{"formula": "Si", "sg": "C2/m", "xc": "DFT (r2SCAN)", "mean atomic volume [A^3/atom]": 21, "experimental value": "Si (Fd-3m): volume = 20.02 Å³/atom (diffraction)"}
{"formula": "Bi2SeS2", "sg": "Pnma, No. 62", "xc": "DFT (PBE)", "mean atomic volume [A^3/atom]": 27}
{"formula": "ordered HgS0.2Se0.4Te0.4", "sg": "R3m, No. 160", "xc": "DFT (PBE)", "mean atomic volume [A^3/atom]": 32}
{"formula": "BiSbTe3", "sg": "R3m", "xc": "PBE+D3(BJ)", "mean atomic volume [A^3/atom]": 32}
{"formula": "AlIn5N6", "sg": "P31m, No. 157", "xc": "DFT (r2SCAN)", "mean atomic volume [A^3/atom]": 15}
{"formula": "Nb2W2Mo", "sg": "C2/m, No. 12", "xc": "PET-MAD-S 1.6 (machine-learned potential)", "mean atomic volume [A^3/atom]": 17}
{"formula": "In", "sg": "Im-3m", "xc": "DFT (PBE)", "mean atomic volume [A^3/atom]": 27, "experimental value": "In (I4/mmm): volume = 25.49 Å³/atom (diffraction)"}
{"formula": "GaAl3As3Bi", "sg": "R3m, No. 160", "xc": "DFT (PBEsol)", "mean atomic volume [A^3/atom]": 25}
{"formula": "Cs2LiSbBr6", "sg": "Amm2, No. 38", "xc": "PET-OMat-S (machine-learned potential)", "mean atomic volume [A^3/atom]": 39}
{"formula": "AlInGaSb3", "sg": "P1, No. 1", "xc": "PET-OMAD-S (machine-learned potential)", "mean atomic volume [A^3/atom]": 31}
{"formula": "spinel ZnIn2O4", "sg": "Fd-3m", "xc": "DFT (LDA)", "mean atomic volume [A^3/atom]": 12}
{"formula": "Li4TaBiNb2O12", "sg": "C2, No. 5", "xc": "SevenNet-0 (machine-learned potential)", "mean atomic volume [A^3/atom]": 13}
{"formula": "ordered PdSe0.5Te0.5", "sg": "P-6m2, No. 187", "xc": "DFT (PBE)", "mean atomic volume [A^3/atom]": 21}
{"formula": "Ge2PBr", "sg": "Pmn2_1, No. 31", "xc": "DFT (LDA)", "mean atomic volume [A^3/atom]": 22}
{"formula": "MgZn4CdO6", "sg": "Cm", "xc": "DFT (PBEsol)", "mean atomic volume [A^3/atom]": 13}
{"formula": "dichromium carbide", "sg": "P-3m1, No. 164", "xc": "SevenNet-l3i5 (machine-learned potential)", "mean atomic volume [A^3/atom]": 10}
{"formula": "diamond (carbon)", "xc": "DFT (r2SCAN)", "mean atomic volume [A^3/atom]": 6, "experimental value": "volume = 5.67 Å³/atom (323 K, diffraction)"}
{"formula": "ordered Ta0.5Nb0.5C", "sg": "P-6m2, No. 187", "xc": "SevenNet-0 (machine-learned potential)", "mean atomic volume [A^3/atom]": 13}
{"formula": "Heusler TiCo2Sn", "sg": "Fm-3m", "xc": "MACE-MPA-0 (machine-learned potential)", "mean atomic volume [A^3/atom]": 14, "experimental value": "volume = 14.02 Å³/atom (diffraction)"}
{"formula": "Mg4Ag5Cd", "sg": "P4/mmm", "xc": "PET-OMAD-S (machine-learned potential)", "mean atomic volume [A^3/atom]": 18}
{"formula": "Ga2Al2PN3", "sg": "Fmm2, No. 42", "xc": "PET-OMat-S (machine-learned potential)", "mean atomic volume [A^3/atom]": 13}
{"formula": "Cu3Se2", "sg": "P-42_1m, No. 113", "xc": "DFT (PBEsol)", "mean atomic volume [A^3/atom]": 17, "experimental value": "volume = 17.56 Å³/atom (diffraction)"}
{"formula": "MnP-type palladium monogermanide", "sg": "Pnma, No. 62", "xc": "r²SCAN+D3(BJ)-ATM", "mean atomic volume [A^3/atom]": 16, "experimental value": "volume = 15.75 Å³/atom (diffraction)"}
{"formula": "B4SbP3", "sg": "P-43m", "xc": "PBE+D3(BJ)", "mean atomic volume [A^3/atom]": 13}
{"formula": "lithium bismuthide", "sg": "Immm, No. 71", "xc": "DFT (PBE)", "mean atomic volume [A^3/atom]": 20}
{"formula": "yttrium hafnate", "sg": "C2/m, No. 12", "xc": "AM05", "mean atomic volume [A^3/atom]": 16}
{"formula": "cubic BTO", "sg": "Pm-3m, No. 221", "xc": "DFT (LDA)", "mean atomic volume [A^3/atom]": 12, "experimental value": "volume = 12.87 Å³/atom (diffraction)"}
{"formula": "TiTaNi2Al4", "sg": "Pmm2, No. 25", "xc": "DFT (PBEsol)", "mean atomic volume [A^3/atom]": 14}
{"formula": "silver", "sg": "Fm-3m, No. 225", "xc": "DFT (PBE)", "remark": "doubtful", "mean atomic volume [A^3/atom]": 18, "experimental value": "volume = 17.06 Å³/atom (diffraction)"}
{"formula": "cesium-I", "xc": "WC", "remark": "doubtful: the pseudopotential, basis or grid may have caused an error", "mean atomic volume [A^3/atom]": 81, "experimental value": "volume = 111.66 Å³/atom (78 K, diffraction)"}
{"formula": "zinc telluride", "sg": "F-43m, No. 216", "xc": "PET-OMat-S (machine-learned potential)", "mean atomic volume [A^3/atom]": 30, "experimental value": "volume = 28.22 Å³/atom (diffraction)"}
{"formula": "MoCo2B4", "sg": "Immm, No. 71", "xc": "MACE-MPA-0 (machine-learned potential)", "mean atomic volume [A^3/atom]": 8, "experimental value": "volume = 8.34 Å³/atom (diffraction)"}